- La3TlN in Pm-3m: DFT (PBEsol) volume per atom 26 Å^3/atom
- Li4RhH4 in I4/m: r2SCAN+rVV10 volume per atom 9 Å^3/atom; vs observed: volume 9.18 Å³/atom (diffraction)
- Fr2GeF6 in Fm-3m: HSE06 hybrid DFT volume per atom 22 Å^3/atom
- elpasolite Cs2KBiF6: HSE06 hybrid DFT volume per atom 23 Å^3/atom; vs observed: volume 21.83 Å³/atom (diffraction)
- CaZr2CF4 in P-3m1: r2SCAN+rVV10 volume per atom 13 Å^3/atom
- sodium hydrogen selenide in Pmn21: DFT (PBEsol) volume per atom 19 Å^3/atom
- BaIn2Po4 in I422: r2SCAN+rVV10 volume per atom 40 Å^3/atom
- YIrSn in P-62m: r2SCAN+rVV10 volume per atom 21 Å^3/atom
- TlBiO2 in C2/c: r2SCAN+rVV10 volume per atom 20 Å^3/atom
- Li2SnGe in P4/mmm: r2SCAN meta-GGA volume per atom 18 Å^3/atom
- KAsBr6 in R-3: r2SCAN+rVV10 volume per atom 30 Å^3/atom
- LaCoGe2 in Cmcm: r2SCAN meta-GGA volume per atom 20 Å^3/atom
- LuRhIn5 in P4/mmm: r2SCAN meta-GGA volume per atom 22 Å^3/atom
- Cs2Hg3Se4 in Ibam: r2SCAN+rVV10 volume per atom 32 Å^3/atom
- Ni12Zn2P7 in R-3: r2SCAN meta-GGA volume per atom 12 Å^3/atom
- potassium diiodoaurate in I4/mcm: r2SCAN+rVV10 volume per atom 38 Å^3/atom
- KLi2Cu3As2 in R-3m: r2SCAN+rVV10 volume per atom 18 Å^3/atom
- Cr2S2IBr in Pmm2: r2SCAN+rVV10 volume per atom 24 Å^3/atom
- SrAlSnH in P3m1: r2SCAN+rVV10 volume per atom 22 Å^3/atom
- Tl2Ba3I8 in P1: r2SCAN+rVV10 volume per atom 43 Å^3/atom
- bismuth copper oxysulfide in P4/nmm: HSE06 hybrid DFT volume per atom 16 Å^3/atom
- Ba2CaLaSb3 in P3c1: r2SCAN+rVV10 volume per atom 36 Å^3/atom
- YTiO3Cl in C2/m: DFT (PBEsol) volume per atom 15 Å^3/atom
- zinc-blende BP in F-43m: HSE06 hybrid DFT volume per atom 12 Å^3/atom; vs observed: volume 11.77 Å³/atom (diffraction)